Calculated properties

According to revPBE, TaCuIrCo (Pmmm, no. 47) has a Fermi-surface average of vF of 4.306 10⁵ m/s.
According to HSE06@PBE, ordered Al0.75Ga0.25P (P-43m, no. 215) ((111) plane strained biaxially by +1.6%, remaining dimensions unchanged) has a computed minimum vertical band gap of 2.267 eV.
At the PW91 level, HfZrO4 (I41/a) (remark: doubtful: it includes the strain energy of another functional's geometry) shows an E − E(Pc) of 21.47 meV atom⁻¹.
At the LDA level, 4H-SiC (+2.25% (0001) biaxial strain) shows a ΔE vs. the undeformed cell of 18.77 meV atom⁻¹ and a mean in-plane stress σ∥ (positive = tensile) of 12.60 GPa.
Measurements on CdTe (P63mc) find a band gap of 1.47 eV (film, UV-Vis absorption). According to revPBE+SOC, hexagonal CdTe ((11-20) plane strained biaxially by +2%, remaining dimensions unchanged) has a computed Eg of 0.4 eV.
At the PBE level, ordered Hf0.5Ti0.5O2 (P2/c, no. 13) ((001) plane strained biaxially by +1.6%, remaining dimensions unchanged) shows a mean NN distance of 1.957 Å, a min. Hf–1NN distance of 2.053 Å and a first-shell Hf bond distance (max.) of 2.256 Å.
According to PBEsol, Ba2H3NO6 (P-62m, no. 189) (lattice parameters set to Sr2H3NO6 values) has a harmonic mean of the directional hole effective masses of 1.023 m_e.
At the PBE level, GaZnInO4 (R3m) shows a volume of 12 Å3/atom.
At the MACE-MPA-0 (machine-learned potential) level, FeCoNi6 (P4/mmm, no. 123) shows an elastic stiffness constant C44 of 138.7 GPa, a Voigt-Reuss-Hill Poisson ratio ν_VRH of 0.289, a polycrystalline longitudinal elastic wave velocity vl of 6.376 km/s, a transverse elastic wave velocity in the polycrystal of 3.474 km/s and a Debye temperature from elastic wave velocities of 517.6 K.
According to PBE, a sheet of Hf2Pt2Se3S5 has an average electron effective mass of 0.69 m_e.
According to LDA, RuCo2NiSi8 (P4/mmm, no. 123) (under 4 GPa) has a volume of 13 Å3/atom.
According to GFN1-xTB (tight binding), B2NP (R3m, no. 160) (-0.75% (0001) biaxial strain) has a computed Eg of 1.4 eV.
At the PBEsol+D3 level, GaAlO3 (R-3) (-0.8% biaxial strain in the (0001) plane) shows a ΔE vs. the undeformed cell of 1.817 meV atom⁻¹ and a mean in-plane stress σ∥ (positive = tensile) of -4.036 GPa.
At the PET-MAD-S 1.6 (machine-learned potential) level, ordered In0.2Ga0.4Al0.4P (R3m, no. 160) (+3% (11-20) biaxial strain) shows a volume of 22 Å3/atom.
At the PET-OMat-S (machine-learned potential) level, Al2B3N5 (R3m, no. 160) shows a volume of 8 Å3/atom.
According to HSE06@PBE, CsCNO (Pnma, no. 62) has a computed Eg of 5.9 eV.
At the LDA level, Hg6S3SeTe2 (P3m1, no. 156) shows a volume of 28 Å3/atom.
At the PBEsol level, PbCaRu2O6 (I-42m, no. 121) shows a D(E) averaged from about 0.2 eV below to about 0.2 eV above EF of 0.659 states/eV per atom, a spin polarisation near the Fermi level of -31.90 % and a largest local magnetic moment (spin contribution) of 0.978 μB.
According to PBEsol, Na3AgH4O4 (Cm, no. 8) (uniaxially strained by -2.25% along [010], zero transverse strain) has a computed Eg of 1.0 eV.
At the PBEsol level, a sheet of MoReS2Se2 (+4.5% uniaxial strain in its plane, at right angles to a shortest lattice vector) shows a unit-cell parameter a of 3.118 Å, a b lattice parameter of 5.798 Å, a mean NN distance of 2.427 Å, a thickness excluding van der Waals radii of 3.380 Å, a min. S–1NN distance of 2.373 Å and a first-shell S bond distance (max.) of 2.492 Å.
According to PET-OMat-S (machine-learned potential), GaAl2N3 (C222, no. 21) (+1% (100) biaxial strain) has a volume of 11 Å3/atom.
According to PBEsol, Sb (Pm-3m) has a D(E) averaged from about 0.2 eV below to about 0.2 eV above EF of 0.492 states/eV per atom and a Fermi-surface average of vF of 15.79 10⁵ m/s.
According to LAK, W2MnFe (P4/mmm) has a D(E) averaged from about 0.2 eV below to about 0.2 eV above EF of 0.597 states/eV per atom, a spin polarisation near the Fermi level of 52.66 % and a largest local magnetic moment (spin contribution) of 2.748 μB.
At the PBEsol level, Hf2TiGeO8 (P2, no. 3) (under uniaxial strain of +0.75% in the [001] direction) (remark: doubtful) shows an average electron effective mass of 1.13 m_e.